First-principles data

skippenite (Bi2Se2Te) (space group #166), +1.6% uniaxial strain along [11-20]; rVV10; calculated band gap: 0.43 eV [lab value: unstrained Bi2Se2Te (alloy, R-3m): band gap = 0.25 eV (ARPES at 10-80 K)]
rutile GeO2, -1.2% biaxial strain in the (001) plane; HSE06@PBE; calculated band gap: 3.56 eV [lab value: unstrained GeO2 (rutile, P42/mnm): band gap = 4.68 eV (10 K, optical absorption)]
WMoSe2Te2 (space group #156), at 3 GPa; GW (G0W0 from PBE) (remark: doubtful); calculated band gap: 0.67 eV
ZnAl2Se4, 2D form; HSE06@PBE; calculated band gap: 2.09 eV